Experiment gives MgO (Fm-3m) a C44 of 157.1 GPa (rock salt, single crystal, 300 K, rectangular parallelepiped resonance). With optB88-vdW, we obtain for magnesium oxide (MgO) an elastic constant C33 of 289 GPa, an elastic constant C44 of 148 GPa and an elastic constant C66 of 148 GPa. Calculations on half-Heusler BiPdGd with r2SCAN+D3 yield an elastic constant C33 of 146 GPa, an elastic constant C44 of 42.6 GPa and an elastic constant C66 of 42.6 GPa. Measurements on Ca5P3O12F (P63/m) find a C33 of 185 GPa (fluoroapatite, single crystal), a C44 of 44.3 GPa (apatite) and a C66 of 49.5 GPa (fluorapatite, single crystal, 298 K, natural crystal, ultrasonic pulse superposition). With BLYP, we obtain for fluorapatite (Ca5P3O12F) an elastic constant C33 of 159 GPa, an elastic constant C44 of 29.4 GPa and an elastic constant C66 of 42.7 GPa. Calculations on cubic SrGeO3 [Pm-3m] with BLYP yield an elastic constant C33 of 243 GPa, an elastic constant C44 of 130 GPa and an elastic constant C66 of 130 GPa. Measurements on Pt3Co (Pm-3m) find a C44 of 102 GPa (L12 ordered (Cu3Au type), single crystal, 300 K, inelastic neutron scattering). With MS2, we obtain for L12-ordered Pt3Co an elastic constant C33 of 368 GPa, an elastic constant C44 of 134 GPa and an elastic constant C66 of 134 GPa. With SCAN, we obtain for delafossite GaAgO2 [R-3m] an elastic constant C33 of 460 GPa, an elastic constant C44 of 15.1 GPa and an elastic constant C66 of 88.4 GPa. Calculations on AlScO3 perovskite with HSEsol yield an elastic constant C33 of 429 GPa, an elastic constant C44 of 129 GPa and an elastic constant C66 of 175 GPa. With PBE+D3, we obtain for MnP-type NiSi [Pnma] an elastic constant C33 of 242 GPa, an elastic constant C44 of 119 GPa and an elastic constant C66 of 142 GPa. Experiment gives Al (Fm-3m) a C44 of 28 GPa (fcc, single crystal, 300 K, literature measurements). With PBE+D3, we obtain for Al an elastic constant C33 of 132 GPa, an elastic constant C44 of 42.4 GPa and an elastic constant C66 of 42.4 GPa. Calculations on LaRu4P12 [Im-3] with HSE yield an elastic constant C33 of 332 GPa, an elastic constant C44 of 118 GPa and an elastic constant C66 of 118 GPa. Experiment gives KNbO3 (Pm-3m) a C44 of 90 GPa (cubic perovskite). Calculations on cubic potassium niobium oxide (KNbO3) [Pm-3m] with PBE+D3 yield an elastic constant C33 of 402 GPa, an elastic constant C44 of 93.9 GPa and an elastic constant C66 of 93.9 GPa. Calculations on monoclinic CaB3O3(OH)5·4H2O [P21/c] with rev-vdW-DF2 (remark: it relaxed far from the starting structure) yield an elastic constant C33 of 52.5 GPa, an elastic constant C44 of 26.1 GPa and an elastic constant C66 of 15.9 GPa. Measurements on Al5Y3O12 (Ia-3d) find a C44 of 115 GPa (cubic). Calculations on YAG (Al5Y3O12) [Ia-3d] with r2SCAN+D3 yield an elastic constant C33 of 343 GPa, an elastic constant C44 of 116 GPa and an elastic constant C66 of 116 GPa. With GGA-PBEsol, we obtain for orthorhombic cerium rhodium arsenide (CeRhAs) [Pnma] an elastic constant C33 of 228 GPa, an elastic constant C44 of 42.8 GPa and an elastic constant C66 of 45.0 GPa. Measurements on C (Fd-3m) find a C44 of 577 GPa (cubic, single crystal). Calculations on cubic diamond (C) with rVV10 yield an elastic constant C33 of 1046 GPa, an elastic constant C44 of 551 GPa and an elastic constant C66 of 551 GPa. With revTPSS, we obtain for TbPO4 [I41/amd] an elastic constant C33 of 360 GPa, an elastic constant C44 of 70.1 GPa and an elastic constant C66 of 14.8 GPa. In the lab, NiO (Fm-3m) shows a C44 of 105 GPa (298 K, ultrasonic). Calculations on rock salt NiO with r2SCAN+rVV10 yield an elastic constant C33 of 419 GPa, an elastic constant C44 of 80.6 GPa and an elastic constant C66 of 80.6 GPa. Calculations on paraelectric SbSI [Pnma] with GGA-PBEsol yield an elastic constant C33 of 25.5 GPa, an elastic constant C44 of 19.8 GPa and an elastic constant C66 of 8.9 GPa. Experiment gives CdS (P63mc) a C33 of 91.83 GPa (hexagonal, single crystal, 298 K), a C44 of 14.6 GPa (wurtzite) and a C66 of 16.3 GPa (300 K). With BLYP, we obtain for wurtzite CdS [P63mc] an elastic constant C33 of 79.7 GPa, an elastic constant C44 of 15.3 GPa and an elastic constant C66 of 17.1 GPa. When NiF2 (P42/mnm) is measured, the C33 is 220.8 GPa (300 K, ultrasonic pulse superposition), the C44 is 46.5 GPa (300 K, ultrasonic pulse superposition) and the C66 is 99.4 GPa (300 K, ultrasonic pulse superposition). Calculations on rutile NiF2 with PBE+D3 (remark: D3 may have made this false) yield an elastic constant C33 of 202 GPa, an elastic constant C44 of 39.9 GPa and an elastic constant C66 of 91.9 GPa. With MS2, we obtain for chrysoberyl (Al2BeO4) an elastic constant C33 of 525 GPa, an elastic constant C44 of 147 GPa and an elastic constant C66 of 147 GPa. Measurements on Sr (Fm-3m) find a C44 of 9.9 GPa (from measured phonon spectra). With AM05, we obtain for face-centered cubic Sr an elastic constant C33 of 14.7 GPa, an elastic constant C44 of 14.0 GPa and an elastic constant C66 of 14.0 GPa. Measurements on NbC (Fm-3m) find a C44 of 150 GPa (rock salt, single crystal). With optB86b-vdW, we obtain for rock-salt NbC [Fm-3m] an elastic constant C33 of 691 GPa, an elastic constant C44 of 171 GPa and an elastic constant C66 of 171 GPa. Calculations on C-type Lu2O3 with optB88-vdW yield an elastic constant C33 of 235 GPa, an elastic constant C44 of 78.5 GPa and an elastic constant C66 of 78.5 GPa. Experimentally, Cs2AgBiBr6 (Fm-3m) has a C44 of 10.1 GPa (single crystal, 293 K, Brillouin light scattering). Calculations on cubic cesium silver bismuth bromide (Cs2AgBiBr6) [Fm-3m] with rev-vdW-DF2 yield an elastic constant C33 of 44.3 GPa, an elastic constant C44 of 7.5 GPa and an elastic constant C66 of 7.5 GPa. In the lab, NiZr2 (I4/mcm) shows a C33 of 144.8 GPa (single crystal, 293 K), a C44 of 24 GPa (CuAl2 (C16) type) and a C66 of 9.66 GPa (single crystal, 293 K). Calculations on C16 NiZr2 with revPBE yield an elastic constant C33 of 151 GPa, an elastic constant C44 of 21.8 GPa and an elastic constant C66 of 6.6 GPa. Calculations on orthorhombic nickel vanadium oxide (Ni3V2O8) [Cmce] with BEEF-vdW yield an elastic constant C33 of 202 GPa, an elastic constant C44 of 57.4 GPa and an elastic constant C66 of 55.9 GPa. In experiments on AlN (P63mc), the C33 is 389 GPa, the C44 is 124 GPa (wurtzite) and the C66 is 135 GPa (wurtzite, 300 K). Calculations on aluminum nitride (AlN) with HSEsol yield an elastic constant C33 of 382 GPa, an elastic constant C44 of 123 GPa and an elastic constant C66 of 133 GPa. Measurements on Fe2O3 (R-3c) find a C33 of 299.2 GPa (single crystal, 298 K, ultrasonic), a C44 of 85 GPa (hematite, single crystal, 298 K, sample quality questionable) and a C66 of 93.5 GPa (hematite, single crystal). Calculations on α-Fe2O3 with RPBE yield an elastic constant C33 of 245 GPa, an elastic constant C44 of 53.4 GPa and an elastic constant C66 of 69.1 GPa. With GGA-PBEsol, we obtain for RuB2-type OsB2 an elastic constant C33 of 803 GPa, an elastic constant C44 of 206 GPa and an elastic constant C66 of 199 GPa. When Tl (P63/mmc) is measured, the C33 is 54.9 GPa (α-Tl, hcp), the C44 is 7.2 GPa (α-Tl, hcp) and the C66 is 2.7 GPa (hcp, 300 K). With MS2, we obtain for hexagonal Tl [P63/mmc] an elastic constant C33 of 60.6 GPa, an elastic constant C44 of 8.1 GPa and an elastic constant C66 of 3.9 GPa. With vdW-DF3-opt2, we obtain for LiCaAlF6 [P-31c] an elastic constant C33 of 107 GPa, an elastic constant C44 of 52.5 GPa and an elastic constant C66 of 38.8 GPa.